Simulation summary

As measured, CaZnSn (P63mc) has a volume of 23.86 Å³/atom (diffraction). CaZnSn (space group P6_3/mmc) was studied in r²SCAN, where its volume equals 25.1 A^3/atom.
Within r²SCAN, Ni2CuB (space group C2/m) is found to have an E_form of -0.17 eV per atom.